Simulation summary

Calculations on Zr$_{4}$VCr$_{3}$Ge$_{4}$ in #12 with PBEsol (remark: doubtful) yield an atomic volume of 16.1 Å³/atom.

With PBEsol, we obtain for sodium metaantimonite (NaSbO$_{2}$) in #15 an atomic volume of 15.1 Å³/atom.

With HSE06, we obtain for Na$_{2}$Ni$_{3}$ in #12 (remark: doubtful) an atomic volume of 17.9 Å³/atom.

With HSE06, we obtain for Ga$_{3}$AlN$_{3}$As in #6 an atomic volume of 13.5 Å³/atom.

With PBEsol, we obtain for SrGaAlTe$_{4}$ in #125 an atomic volume of 31.7 Å³/atom.

With PBEsol, we obtain for Cd$_{4}$S$_{3}$Se in #139 (+1% uniaxial strain along [100]) an atomic volume of 20.4 Å³/atom.

Calculations on zinc metatitanate (ZnTiO$_{3}$) in #36 (+1.5% uniaxial strain along [010]) with rigid-ion Morse (force field) (remark: doubtful: it relaxed to a cell whose proportions differ from the given one's by over 8%) yield an atomic volume of 10.3 Å³/atom.

With PET-OMat-S (machine-learned potential), we obtain for cubic antiperovskite Ca3GeO in Pm-3m (-0.75% uniaxial strain along [001]) an atomic volume of 21.2 Å³/atom. Experimentally, unstrained Ca3GeO (Pm-3m) has a volume of 21.14 Å³/atom (diffraction).

With PBEsol, we obtain for hydrophilite (calcium dichloride) an atomic volume of 27.4 Å³/atom. In experiments on it, the volume is 28.09 Å³/atom (diffraction).

With LDA, we obtain for wurtzite zinc(II) sulfide (+1.2% uniaxial strain along [11-20]) an atomic volume of 19.1 Å³/atom. In experiments on unstrained ZnS (P63mc), the volume is 19.81 Å³/atom (diffraction).

With PET-OMat-S (machine-learned potential), we obtain for Ti$_{3}$In in #221 an atomic volume of 18.1 Å³/atom.

Calculations on Ga2BAs3 in Imm2 with PBEsol yield an atomic volume of 19.2 Å³/atom.

With HISS, we obtain for HfFe$_{2}$Sn in #225 an atomic volume of 14.4 Å³/atom.

Calculations on Ru$_{2}$Ni$_{2}$GeSi in #99 with PBEsol yield an atomic volume of 12.4 Å³/atom.

With PBEsol, we obtain for In$_{8}$Bi$_{3}$P$_{5}$ in #119 an atomic volume of 29.7 Å³/atom.

With HSE06, we obtain for In$_{2}$Al$_{5}$Sb$_{7}$ in #160 an atomic volume of 30.9 Å³/atom.